Computed values

Q: What does r²SCAN+U give for Na2Co(SeO4)2·2H2O in #2?
A: The D_calc is 3.46 g/cc and the decomposition energy ΔEd (compound minus competing phases) is -22 meV/atom.

Task: estimate the HSE06 hybrid DFT result for H3NNaO3P in #173.
Answer: computed band gap 7.06 eV

Q: What does r²SCAN+U give for CsNiO2 in #122?
A: The D_calc is 5.27 g/cc and the decomposition energy ΔEd (compound minus competing phases) is 75 meV/atom.

Task: estimate the r2SCAN meta-GGA result for GeNa4O4 in #114.
Answer: D_calc 3.30 g/cc, decomposition energy ΔEd (compound minus competing phases) 42 meV/atom and cohesion energy 4.00 eV per atom

Q: What does DFT (PBE) give for Co5Pt13Sn2 in #123?
A: The largest site-resolved magnetic moment is 2.23 Bohr magnetons, the μ_0M_s is 0.00 T, the absolute DOS spin polarization at EF is 0.0 % and the magnetic energy difference ΔE = E_other − EFM (lowest-energy other order) is -11 meV per magnetic atom.

Task: estimate the r2SCAN meta-GGA result for Ba2Cu2S5Th in #12.
Answer: volume 24.0 Å^3/atom
As measured, it has a volume of 23.49 Å³/atom (100 K, diffraction).

Task: estimate the r²SCAN+U result for F2Fe2O8PbV2 in #12.
Answer: volume 13.3 Å^3/atom
Experimentally, it has a volume of 13.29 Å³/atom (diffraction).

Q: What does r2SCAN meta-GGA give for NaTlPb2F6 in P3m1?
A: The net magnetic moment μ is 0.00 Bohr magnetons per atom.

Task: estimate the HSE06 hybrid DFT result for HgTe2Zn in #122.
Answer: computed band gap 0.98 eV

Task: estimate the r2SCAN meta-GGA result for CoFeTi2 in #225.
Answer: ΔHf -0.32 eV per atom

Task: estimate the r²SCAN+U result for Cl3Mn in #15.
Answer: largest site-resolved magnetic moment 3.86 Bohr magnetons, μ_0M_s 0.52 T and absolute DOS spin polarization at EF 100 %

Q: What does r2SCAN meta-GGA give for YHfTaO6 in C2/c?
A: The D_calc is 7.96 g/cc and the cohesion energy is 7.48 eV per atom.

Q: What does r²SCAN+rVV10 give for CsHg2Se3 in #5?
A: The O2 uptake by weight in the first reaction step is 0.6 %.

Q: What does DFT (PBE) give for Cs3Cu8Se6 in #12?
A: The D_calc is 5.82 g/cc, the decomposition energy ΔEd (compound minus competing phases) is 25 meV/atom, the cohesion energy is 3.17 eV per atom and the D(EF) is 0.34 per eV per atom.

Q: What does DFT (PBE) give for Ca2Rh3Sc in #166?
A: The ΔHf is -0.52 eV per atom.

Q: What does r2SCAN meta-GGA give for B3HK in #139?
A: The net magnetic moment μ is 0.00 Bohr magnetons per atom.